Computed values

At the MACE-MPA-0 (machine-learned potential) level, GaBP2 (P-4m2) shows an elastic constant C44 of 68.04 GPa. According to SevenNet-0 (machine-learned potential), SnMg2SiO6 (R3) has an elastic constant C44 of 62.40 GPa, a Poisson's ratio (Hill average) of 0.286, a longitudinal speed of sound in a polycrystal of 7.509 km/s, a transverse speed of sound in a polycrystal of 4.111 km/s and an elastic Debye temperature of 625.9 K. At the PET-OMAD-S (machine-learned potential) level, HgCdSSe (P3m1) shows an elastic constant C44 of 11.45 GPa, a Poisson's ratio (Hill average) of 0.383, a longitudinal speed of sound in a polycrystal of 3.308 km/s, a transverse speed of sound in a polycrystal of 1.440 km/s and an elastic Debye temperature of 161.9 K. According to PET-OMat-S (machine-learned potential), ZnCd2CuO4 (P3m1) has an elastic constant C44 of 14.71 GPa, a Poisson's ratio (Hill average) of 0.408, a longitudinal speed of sound in a polycrystal of 4.591 km/s, a transverse speed of sound in a polycrystal of 1.809 km/s and an elastic Debye temperature of 250.7 K. According to SevenNet-l3i5 (machine-learned potential), ZnCdMg2O4 (P4/mmm) has an elastic constant C44 of 73.09 GPa, a Poisson's ratio (Hill average) of 0.312, a longitudinal speed of sound in a polycrystal of 6.754 km/s, a transverse speed of sound in a polycrystal of 3.533 km/s and an elastic Debye temperature of 528.3 K. According to PET-OMAD-S (machine-learned potential), NbMoCN (P3m1) has an elastic constant C44 of 193.6 GPa. According to PET-OMAD-S (machine-learned potential), In4AlAs2Sb3 (R3m) has an elastic constant C44 of 19.75 GPa. According to SevenNet-0 (machine-learned potential), MgAlCH (P4/mmm) (remark: doubtful: it relaxed to a cell whose proportions differ from the given one's by over 8%) has an elastic constant C44 of 56.04 GPa. According to AM05, titanium monocarbide (Fm-3m) (lattice fixed to that of HfC) has an elastic constant C44 of 133.7 GPa, a Poisson's ratio (Hill average) of 0.127, a longitudinal speed of sound in a polycrystal of 7.558 km/s, a transverse speed of sound in a polycrystal of 4.939 km/s and an elastic Debye temperature of 700.9 K. In the lab, unstrained TiC (face centered cubic, Fm-3m) shows a Poisson's ratio of 0.19. At the PBE level, InAu (P4/mmm) (relaxed from Cmmm) shows an elastic constant C44 of 4.71 GPa, an energy relative to the P4/mmm structure of -2.32 meV/atom, a Poisson's ratio (Hill average) of 0.458, a longitudinal speed of sound in a polycrystal of 2.518 km/s, a transverse speed of sound in a polycrystal of 0.703 km/s and an elastic Debye temperature of 86.04 K. At the PET-MAD-S 1.6 (machine-learned potential) level, Zr3Mo3C2N4 (P3m1) shows an elastic constant C44 of 164.4 GPa, a Poisson's ratio (Hill average) of 0.258, a longitudinal speed of sound in a polycrystal of 7.724 km/s, a transverse speed of sound in a polycrystal of 4.409 km/s and an elastic Debye temperature of 646.2 K. According to PET-MAD-S 1.6+D3(BJ) (machine-learned potential), Ga4TeSe2S (R3m) has an elastic constant C44 of 9.40 GPa. At the PBE level, YGaN2 (P-6m2) shows an elastic constant C44 of 83.30 GPa. At the PET-OMat-S+D3(BJ) (machine-learned potential) level, Mg2SnSiN4 (I-4) shows an elastic constant C44 of 120.3 GPa. According to LDA, Sn3SiC4 (P-43m) has an elastic constant C44 of 140.1 GPa, a Poisson's ratio (Hill average) of 0.232, a Vickers hardness (empirical estimate) of 16.04 GPa, a longitudinal speed of sound in a polycrystal of 6.896 km/s, a transverse speed of sound in a polycrystal of 4.073 km/s and an elastic Debye temperature of 557.3 K. At the PBEsol+D3 level, LiO4I (I41/a) (remark: doubtful: the cell is unstable against strain in DFT) shows an elastic constant C44 of 7.11 GPa, a Poisson's ratio (Hill average) of 0.387, a longitudinal speed of sound in a polycrystal of 3.711 km/s, a transverse speed of sound in a polycrystal of 1.593 km/s and an elastic Debye temperature of 235.5 K. At the MACE-MPA-0 (machine-learned potential) level, Hf4WC5 (R-3m) shows an elastic constant C44 of 224.0 GPa, a Poisson's ratio (Hill average) of 0.233, a longitudinal speed of sound in a polycrystal of 6.645 km/s, a transverse speed of sound in a polycrystal of 3.922 km/s and an elastic Debye temperature of 564.4 K. According to SevenNet-0 (machine-learned potential), Co8Nb2WTi (P3m1) has an elastic constant C44 of 33.93 GPa, a Poisson's ratio (Hill average) of 0.392, a longitudinal speed of sound in a polycrystal of 5.319 km/s, a transverse speed of sound in a polycrystal of 2.242 km/s and an elastic Debye temperature of 325.5 K. At the MACE-MPA-0 (machine-learned potential) level, Cd2Rh (P4/mmm) shows an elastic constant C44 of 45.28 GPa, a Poisson's ratio (Hill average) of 0.288, a longitudinal speed of sound in a polycrystal of 3.735 km/s, a transverse speed of sound in a polycrystal of 2.038 km/s and an elastic Debye temperature of 241.8 K. According to PBE, Hg3Cd3SSe5 (P3m1) (remark: doubtful) has an elastic constant C44 of 11.98 GPa, a Poisson's ratio (Hill average) of 0.365, a longitudinal speed of sound in a polycrystal of 3.119 km/s, a transverse speed of sound in a polycrystal of 1.440 km/s and an elastic Debye temperature of 156.1 K. According to PET-OMAD-S (machine-learned potential), Cd2ZnS3 (P3m1) has an elastic constant C44 of 17.80 GPa, a Poisson's ratio (Hill average) of 0.352, a longitudinal speed of sound in a polycrystal of 4.420 km/s, a transverse speed of sound in a polycrystal of 2.111 km/s and an elastic Debye temperature of 249.1 K. At the PET-OMAD-S (machine-learned potential) level, Hg3S2Te (I-4m2) shows an elastic constant C44 of 13.92 GPa, a Poisson's ratio (Hill average) of 0.398, a longitudinal speed of sound in a polycrystal of 2.900 km/s, a transverse speed of sound in a polycrystal of 1.194 km/s and an elastic Debye temperature of 132.1 K. At the Vashishta (force field) level, WZ indium(III) phosphide shows an elastic constant C44 of 30.38 GPa. At the PET-OMAD-S (machine-learned potential) level, SnSi4Ge5 (I-4m2) shows an elastic constant C44 of 44.07 GPa, a Poisson's ratio (Hill average) of 0.273, a Vickers hardness (empirical estimate) of 5.576 GPa, a longitudinal speed of sound in a polycrystal of 5.196 km/s, a transverse speed of sound in a polycrystal of 2.903 km/s and an elastic Debye temperature of 340.7 K. At the PET-MAD-S 1.6 (machine-learned potential) level, W2VCN2 (P3m1) shows an elastic constant C44 of 162.3 GPa, a Poisson's ratio (Hill average) of 0.251, a longitudinal speed of sound in a polycrystal of 6.499 km/s, a transverse speed of sound in a polycrystal of 3.748 km/s and an elastic Debye temperature of 578.7 K. At the MACE-MPA-0 (machine-learned potential) level, SnSi5C6 (R3) shows an elastic constant C44 of 107.4 GPa, a Poisson's ratio (Hill average) of 0.217, a Vickers hardness (empirical estimate) of 20.16 GPa, a longitudinal speed of sound in a polycrystal of 9.593 km/s, a transverse speed of sound in a polycrystal of 5.770 km/s and an elastic Debye temperature of 843.5 K. According to PET-MAD-S 1.6 (machine-learned potential), B4NPAs2 (R3m) has an elastic constant C44 of 123.0 GPa, a Poisson's ratio (Hill average) of 0.286, a Vickers hardness (empirical estimate) of 12.78 GPa, a longitudinal speed of sound in a polycrystal of 8.028 km/s, a transverse speed of sound in a polycrystal of 4.394 km/s and an elastic Debye temperature of 650.6 K. At the r2SCAN+rVV10 level, fluorite zirconium oxide shows an elastic constant C44 of 72.44 GPa, a Poisson's ratio (Hill average) of 0.306, a longitudinal speed of sound in a polycrystal of 8.178 km/s, a transverse speed of sound in a polycrystal of 4.319 km/s and an elastic Debye temperature of 647.7 K. Measurements on it find a C44 of 60 GPa (cubic, single crystal, Y2O3-stabilised, 4-20 wt% Y2O3) and a Poisson's ratio of 0.31 (cubic, 298 K). Measurements on ZrO2 (phase not stated) find a longitudinal speed of sound of 7020 m/s (ceramic, sample density 5.70 g/cm3) and a transverse speed of sound of 3660 m/s (ceramic, sample density 5.70 g/cm3). According to r²SCAN, CoZrAs (F-43m) has an elastic constant C44 of 84.08 GPa, a Poisson's ratio (Hill average) of 0.268, a longitudinal speed of sound in a polycrystal of 6.111 km/s, a transverse speed of sound in a polycrystal of 3.443 km/s and an elastic Debye temperature of 449.7 K. According to PBE+D3, rocksalt barium monoxide (Fm-3m) has an elastic constant C44 of 34.93 GPa. In the lab, it shows a C44 of 33.7 GPa (experimental value quoted from Madelung's handbook). According to PBE, body-centered cubic potassium metal has an elastic constant C44 of 2.75 GPa and a Poisson's ratio (Hill average) of 0.347. Measurements on K (Im-3m) find a C44 of 1.88 GPa (single crystal, 298 K, adiabatic) and a Poisson's ratio of 0.35 (bcc, polycrystal, derived from measured elastic moduli). At the PBEsol level, CuSe (F-43m) shows an elastic constant C44 of 15.69 GPa, a Poisson's ratio (Hill average) of 0.443, a longitudinal speed of sound in a polycrystal of 3.950 km/s, a transverse speed of sound in a polycrystal of 1.267 km/s and an elastic Debye temperature of 158.9 K.